Calculated properties

| Compound | Space group | Case | Method | Remark | Result | measured |
|---|---|---|---|---|---|---|
| Ta2WC3 | P-3m1, #164 | - | r2SCAN | - | electronic DOS g(E_F) 0.384 states/eV per atom | - |
| TaSiC2 | P3m1, #156 | - | PET-OMat-S (machine-learned potential) | - | mean atomic volume 12.4 Å^3/atom | - |
| 24R-silicon carbide | - | uniaxial strain ∥ [0001]: +1.5% | Tersoff (force field) | - | energy relative to the unstrained structure 3.428 meV per atom; uniaxial stress (tension positive) 7.424 GPa | - |
| low cristobalite (silicon dioxide) | - | - | PBEsol | - | theoretical lowest direct bandgap 5.534 eV | SiO2 (P42/mnm): optical gap 8.75 eV (single crystal, 290 K, optical absorption threshold) |
| 1T-tin(IV) sulfide | - | uniaxial strain ∥ [1-100]: -1.2% | PBE+D3(BJ) | - | lattice constant a 3.639 Å; c lattice constant 5.830 Å; density ρ 4.508 g/cc; ⟨d_NN⟩ 2.568 Å; shortest bond length from Sn to its first coordination sphere 2.568 Å; maximum first-shell Sn–neighbour separation r_max 2.584 Å | unstrained SnS2 (2H, P-3m1): a = 3.647, c = 5.899 Å; unstrained SnS2 (berndtite, P-3m1): density 4.5 g/cm³ (synthetic) |
| InGaPAs | R3m, #160 | (0001) plane strained biaxially by +1.2% | PBEsol | - | energy relative to the unstrained structure 2.599 meV per atom; average in-plane stress (σ_xx + σ_yy)/2 (tensile > 0) 1.546 GPa | - |
| AlGaO3 | R-3, #148 | (0001) plane strained biaxially by -1.5% | PET-OMat-S (machine-learned potential) | - | energy relative to the unstrained structure 6.335 meV per atom; average in-plane stress (σ_xx + σ_yy)/2 (tensile > 0) -7.308 GPa | - |
| LaPdCu4 | R3m, #160 | at p = 12 GPa | PBEsol | - | DOS near E_F (about ±0.2 eV) 0.470 states/eV per atom | - |
| Ga7AlP3As5 | Cm, #8 | - | GFN1-xTB (tight binding) | - | mean atomic volume 23.1 Å^3/atom | - |
| Mo4Se3Te5 | Pm, #6 | at p = 8 GPa | rev-vdW-DF2 | - | mean atomic volume 21.1 Å^3/atom | - |
| CsPbI2Br | Pmmm, #47 | Pmmm initial structure | PBEsol | - | lattice constant a 4.537 Å; cell length b 5.820 Å; c lattice constant 8.293 Å; density ρ 5.109 g/cc; ⟨d_NN⟩ 3.277 Å; min. NN distance for Pb 2.910 Å | - |
| palladium | - | - | r2SCAN | - | mean atomic volume 15.0 Å^3/atom | volume 14.75 Å³/atom (diffraction) |
| rhombohedral antimony | - | (10-10) plane strained biaxially by -1.5% | PET-OMat-S (machine-learned potential) | - | mean atomic volume 31.5 Å^3/atom | unstrained Sb (R-3m): volume 29.99 Å³/atom (78 K, diffraction) |
| ZrGe3O8 | Pm, #6 | - | PBE | - | mean atomic volume 15.1 Å^3/atom | - |
| dinickel germanide | P63/mmc, #194 | at p = 20 GPa | PET-OMat-S (machine-learned potential) | - | mean atomic volume 10.8 Å^3/atom | - |
| Sc6C5N | C2/m, #12 | - | PET-OMat-S (machine-learned potential) | - | mean atomic volume 12.7 Å^3/atom | - |
| Hg5SeTe4 | Cm | -0.5% biaxial strain in the (001) plane | Stillinger-Weber (force field) | - | mean atomic volume 32.4 Å^3/atom | - |
| SbGaN2 | P3m1 | - | PET-OMat-S (machine-learned potential) | - | lowest q = 0 optical phonon frequency ν_opt (minus sign if imaginary) 61.82 1/cm | - |
| Ga3Sn | Cm, #8 | - | BLYP | - | enthalpy of formation 0.05 eV per atom | - |
| 2H-SiGe | - | - | PBEsol | doubtful | electron effective mass 0.27 m_0 | - |
| hcp iridium | - | - | PET-MAD-S 1.6 (machine-learned potential) | without LO-TO splitting | highest phonon wavenumber at q = 0 (without LO–TO splitting) 202 1/cm | - |
| Ga4TeSe3 | P-3m1, #164 | under +6.75% shear between [11-20] and [0001] | HSE06@PBE | - | theoretical lowest direct bandgap 1.278 eV | - |
| Zn3SiO5 | P4/nmm, #129 | - | PBE | doubtful | directionally averaged hole effective mass (harmonic mean) 1.470 m_0 | - |
| InGaN2 | P3m1, #156 | uniaxial strain ∥ [11-20]: -3% | GFN1-xTB (tight binding) | - | energy relative to the unstrained structure 4.531 meV per atom; uniaxial stress (tension positive) -3.239 GPa | - |
| Ag8SeS3 | Pm-3m, #221 | - | PBE | - | mean atomic volume 20.7 Å^3/atom | - |
| Zr3Te2S | R32 | +1.6% biaxial strain in the (0001) plane | PET-OMat-S (machine-learned potential) | - | mean atomic volume 22.8 Å^3/atom | - |
| PbSiC2 | P3m1, #156 | - | PBEsol | - | theoretical band-gap energy 0.22 eV | - |
| wurtzite zinc sulphide | - | - | PET-OMat-S (machine-learned potential) | - | mean atomic volume 20.2 Å^3/atom | volume 19.81 Å³/atom (diffraction) |
| WMoS4 | - | 2D form, in-plane uniaxial ε = +3%, ⊥ shortest lattice translation | PBEsol | - | energy relative to the unstrained structure 10.31 meV per atom; uniaxial membrane stress (negative in compression) 3.863 N/m | - |
| TaMo3C4 | Pm-3m, #221 | in the TaV3C4 lattice | r2SCAN | doubtful | DOS near E_F (about ±0.2 eV) 0.489 states/eV per atom | - |
| SiSn | F-43m, #216 | - | GW (G0W0 from PBE) | - | theoretical lowest direct bandgap 1.176 eV | - |
| Hf2NbCr2C5 | R3m, #160 | non-spin-polarized | r2SCAN | - | DOS near E_F (about ±0.4 eV) 0.519 states/eV per atom | - |